Simulation summary

LiF (lithium fluoride), (001) thin film, approximately 10 Å thick, with Ag on the outermost Li sites | DFT (PBEsol) (remark: doubtful: the gap is so narrow that the bands may be crossed or inverted) | theoretical bandgap 0.0 eV
Li<sub>9</sub>N<sub>2</sub>P (R-3m) | DFT (PBEsol) | theoretical bandgap 1.0 eV
GeSi<sub>5</sub> (P3m1), (11-20) facet, hydrogen-terminated film, 7.8 Å thick | HSEsol | theoretical bandgap 1.8 eV
SSeW (P-3m1), nanosheet, 2L | WC | theoretical bandgap 1.3 eV [measured: SSeW (P3m1): optical gap 1.84 eV (film, 1 layer, photoluminescence band centre)]
Mg<sub>2</sub>N<sub>4</sub>SiSn (P2<sub>1</sub>) | DFT (PBEsol) | theoretical bandgap 2.3 eV
CaC<sub>2</sub> (calcium acetylide) (Cmcm), (001) facet, 11.9 Å slab | rSCAN | theoretical bandgap 0.0 eV
Mo<sub>3</sub>SSe<sub>5</sub>, nanosheet | HSE06@PBE | theoretical bandgap 2.0 eV
Ge<sub>2</sub>O<sub>8</sub>SiZr (Cmmm), (100) facet, 9.3 Å slab | DFT (PBE) | theoretical bandgap 1.1 eV
ordered WS<sub>1.5</sub>Se<sub>0.5</sub> (Pm), nanosheet, 2L | LDA (VWN) | theoretical bandgap 1.2 eV
CaCN2 (R-3m), (11-20) surface, 5.6 Å film | DFT (PBE) | theoretical bandgap 2.4 eV
InP (indium(III) phosphide), (110) facet, 6.2 Å slab | PW91 | theoretical bandgap 0.6 eV [measured: bulk InP (sphalerite, F-43m): band gap 1.35 eV (at Γ)]
Ge₃SSeTe (Cm) | HSE06 hybrid DFT | theoretical bandgap 0.9 eV